DFT results

Sn₂HfSiO₆ (#146), (0001) biaxial strain, ε = -1% | evGW0@r2SCAN | computed band gap 3.33 eV
Fr₂Na₂TeSe (#74) | r2SCAN+D4 (remark: doubtful: it includes the strain energy of another functional's geometry) | formation energy per atom -1.23 eV atom⁻¹
TaIrPdNi (I-4m2) | DFT-HSE06 (remark: without LO-TO splitting) | highest phonon wavenumber at q = 0 (without LO–TO splitting) 217 cm-1
LiHg₂TlTe₂Se₂ (#5) | MACE-MPA-0 (machine-learned potential) | bulk modulus K 28 GPa
Nb₄Pd (#69) | DFT (LDA) | DOS within ~0.4 eV of EF 0.998 states/eV per atom
RuSbAs (#31) | HSE12 | average volume per atom 18.6 Å3/atom
CuGa₃P₂Se₂ (#115) | DFT-PBEsol | formation energy per atom -0.43 eV atom⁻¹
YZnSn₂ (#129), (001) biaxial strain, ε = +1% | DFT-PBEsol | softest optical mode frequency at q = 0 (negative if unstable) 55.40 cm-1
La₂NiZn (#38), (001) biaxial strain, ε = +3% | DFT-PBEsol | softest optical mode frequency at q = 0 (negative if unstable) 36.50 cm-1
ordered Mg₀.₇₅Zn₀.₂₅O (#166), +0.8% strain applied along the [11̄00] axis | DFT-r2SCAN | elastic strain energy 0.499 meV atom⁻¹ | uniaxial stress σ (positive in tension) 2.325 GPa
RuPt₃Cu₂Al₆ (#107) | optB86b-vdW (remark: doubtful: it includes the strain energy of another functional's geometry) | formation energy per atom -0.67 eV atom⁻¹
SrRhF6 (R-3), on the lattice of CaRhF6 | DFT-HSE06 (remark: doubtful: it relaxed to a cell whose proportions differ from the given one's by over 8%) | maximum spin magnetic moment on a single atom 0.688 Bohr magnetons
ordered GaTe₀.₅S₀.₅ (#186) | MACE-MPA-0+D3(BJ) (machine-learned potential) | bulk modulus K 30 GPa
GaPO₄ (#82) | TASK | computed band gap 7.24 eV [measured: GaPO4 (P3121): band gap = 7.1 eV]
K₂NiF₆ (#225) | DD-RSH-CAM | computed direct band gap 8.340 eV
Rb₂PN₅ (#69) | DFT-r2SCAN | mass density 2.818 g/cm^3 | average nearest-neighbour interatomic distance 1.769 Å | unit-cell parameter a 7.454 Å | lattice parameter b 8.931 Å | lattice parameter c 9.629 Å | average N nearest-neighbor distance 1.310 Å
CsKC₈N₆ (#8) | DFT-r2SCAN | relative permittivity εr (electronic contribution, averaged over directions) 2.257 | directionally averaged long-wavelength refractive index 1.502
Cs₂BiF₆ (#164) | DFT-r2SCAN | unit-cell parameter a 6.505 Å | lattice parameter c 5.019 Å | mass density 5.317 g/cm^3 | average nearest-neighbour interatomic distance 2.350 Å | average nearest-neighbor distance around Cs (CN = 12) 3.224 Å
Sn3Ge2SiN8 (R3m) | DFT-r2SCAN (remark: doubtful: two programs disagree under PBEsol) | formation energy per atom -0.01 eV atom⁻¹
ordered Li₂S₀.₅Se₀.₅ (#166) | ωB97X | computed direct band gap 9.189 eV
CoPdAgIn (#47), applied [001]–[010] shear of +3% | DFT-r2SCAN | DOS within ~0.2 eV of EF 0.381 states/eV per atom | Fermi velocity averaged over the Fermi surface 6.030 10⁵ m/s | spin polarisation near the Fermi level -6.91 % | maximum spin magnetic moment on a single atom 1.925 Bohr magnetons | elastic strain energy 2.048 meV atom⁻¹ | σ_shear 1.441 GPa
HfNi₃Zn₄ (#139) | DFT-HSE06 | computed band gap 0.00 eV
CuNbO₃ (#12), (001) biaxial strain, ε = +2.4% | PET-OMAD-S+D3(BJ) (machine-learned potential) | average volume per atom 13.3 Å3/atom [measured: unstrained CuNbO3 (C2/m): volume = 13.54 Å³/atom (diffraction)]
Nb₂MoAu (#225) | BEEF-vdW | softest optical mode frequency at q = 0 (negative if unstable) 120.6 cm-1